Q: What does LAK give for Ga$_4$PAs$_2$Sb (Amm2, No. 38)?
A: The theoretical smallest direct gap is 0.479 eV.

Q: What does EAM (force field) give for Fe$_2$Co$_2$PdNi$_3$ (Pmm2, No. 25)?
A: The shear modulus (Hill average) is 54.44 GPa, the Young's modulus (Hill average) is 145.9 GPa, the Poisson's ratio (Hill average) is 0.340, the longitudinal speed of sound in a polycrystal is 4.981 km/s, the transverse speed of sound in a polycrystal is 2.453 km/s and the elastic Debye temperature is 360.7 K.

Q: What does GFN1-xTB (tight binding) give for 6H-silicon carbide (initial space group P63mc)?
A: The energy relative to the R3m structure is -2.80 meV/atom.

Q: What does PBEsol give for ZrTa$_5$C$_6$ (C2/m, No. 12) (remark: doubtful: it includes the strain energy of another functional's geometry)?
A: The formation energy is -0.7 eV/atom.

Q: What does PBE give for Ga2InAl2N5 (R3m) (+2% biaxial strain in the (0001) plane)?
A: The volume is 10 Å³/atom.

Task: estimate the PBEsol result for BaHfNi4Al6 (P6/mmm) (-1% uniaxial strain along [1-100]).
Answer: volume 16 Å³/atom

Q: What does LDA give for antiperovskite lithium oxychloride (+2.25% biaxial strain in (111), no Poisson relaxation)?
A: The mean electronic relative permittivity is 3.218.

Experimentally, NiBr2 (R-3m) has a formation enthalpy of -211.9 kJ/mol (298.15 K).
Q: What does r2SCAN give for nickel(II) bromide (P4$_2$/mnm, No. 136) (remark: doubtful: it includes the strain energy of another functional's geometry)?
A: The formation energy is -0.5 eV/atom.

Experiment gives SrPb3 (P4/mmm) a volume of 30.84 Å³/atom (diffraction).
Q: What does PBE+D3(BJ) give for SrPb$_3$ (Pm$\bar{3}$m, No. 221)?
A: The volume is 31 Å³/atom.

Task: estimate the HSE03 result for GaAlSb$_2$ (P$\bar{4}$m2, No. 115).
Answer: theoretical smallest direct gap 1.182 eV

Q: What does PET-OMat-S+D3(BJ) (machine-learned potential) give for chalcopyrite lithium indium telluride?
A: The formation energy is -0.6 eV/atom.

Task: estimate the SevenNet-l3i5 (machine-learned potential) result for Sn$_6$S$_3$Se$_2$Te (P4/mmm, No. 123).
Answer: volume 27 Å³/atom

When BaTiS3 (hexagonal, P63cm) is measured, the band gap is 0.3 eV (approximate value).
Task: estimate the HSE03 result for barium titanium sulfide (Amm2, No. 38) (remark: doubtful: the step to a band edge, which was taken from another method's bands, may not hold here).
Answer: theoretical band gap 0.4 eV

Task: estimate the MACE-MPA-0 (machine-learned potential) result for CePdGa$_6$ (P4/mmm, No. 123).
Answer: volume 19 Å³/atom

When YMg (Pm-3m) is measured, the C44 is 39 GPa.
Task: estimate the PBE result for B2 YMg (Pm$\bar{3}$m, No. 221).
Answer: elastic constant C44 37.54 GPa and Poisson's ratio (Hill average) 0.290

When AlAs (F-43m) is measured, the volume is 22.67 Å³/atom (diffraction).
Q: What does r2SCAN give for zincblende aluminum arsenide (F$\bar{4}$3m, No. 216)?
A: The volume is 23 Å³/atom.